DFT results

* Y12Cu5In (Immm): r²SCAN mean energy of a set of vacancies 1.56 eV
* monoclinic barium iridium oxide (Ba₈IrO₂) (#12), (110) face: r²SCAN (remark: on (110), next to Ba) barrier to splitting gaseous H2 in r2SCAN 0.093 eV, energy of H2's fragments side by side in r2SCAN -1.26 eV, transition-state energy for splitting H2 in r2SCAN 0.09 eV
* orthorhombic intermetallic Dy₂Co₂In (#65), Vac_In⁰, In-rich: r²SCAN defect formation energy 2.26 eV
* BiIn3Te2 (I4/mmm), (112) surface: r²SCAN surface energy 0.33 J/m2
* NaRu2Ga2C (P4/mmm): r²SCAN elongation of the equilibrium shape 1, flatness of the equilibrium shape 1.61, share of the equilibrium shape on its main form of face 30 %, mean surface energy of the equilibrium shape 1.25 J/m², formation energy of a 5 nm particle 0.069 eV per atom, sphericity of the equilibrium shape 0.91
* orthorhombic strontium beryllium phosphide (Sr₂BeP₂) (#36): r²SCAN energy of the cheapest swap of two unlike atoms 2.28 eV
* rhombohedral In4 P4 S1 Zn1 (#160), Caᵢ: a hydrogen-like model (on r2SCAN's band mass) (remark: a hydrogen-like estimate) defect's donor level, below the conduction-band bottom 0.01 eV, defect's deepest level, from the nearer band edge 0.04 eV
* monoclinic Ge2 O5 Rb2 (#15): HSE energy of formation -1.79 eV/atom
* NiRu5Al6 (Immm): r²SCAN net moment 0.00 μB/atom
* tetragonal barium strontium boride (Ba₂SrB₁₈) (#123), Naᵢ: r²SCAN binding energy of one added Na atom -2.49 eV, voltage for one added Na atom -2.49 V, volume that one added Na atom takes up 9.1 Å³, change of the cell's net moment with one Na atom added 0.00 μB
* α-dibismuth triselenide: r²SCAN volume 30.3 Å³/atom; vs experiment: volume 28.38 Å³/atom (diffraction)
* monoclinic sodium zinc fluoride (Na₃ZnF₆) (#14): r2SCAN+rVV10 (remark: the magnetic order is undecided) largest atomic moment 0.31 μB, magnetisation 0.10 T, lead of parallel spins over the best other order 2 meV per magnetic atom
* SrSmGa3O7 (Cmm2): HSE (remark: 4f levels left out) computed band gap 5.00 eV
* tetragonal Ba1 Li2 S4 Si1 (#121): the study of doping limits (r2SCAN, against HSE06's band edges) n-type doping limit below the conduction-band bottom 0.98 eV, p-type doping limit above the valence-band top 0.07 eV, lower doping limit 0.07 eV
* low-temperature monoclinic bismuth orthophosphate, (011) face: r2SCAN+rVV10 (remark: about 0.4 eV more on a face of like energy) semilocal electron affinity 3.47 eV, semilocal ionisation energy 7.90 eV
* monoclinic Co₂P₂O₇ (dicobalt diphosphate) (#14): HSE volume 10.9 Å³/atom; vs experiment: volume 10.95 Å³/atom (diffraction)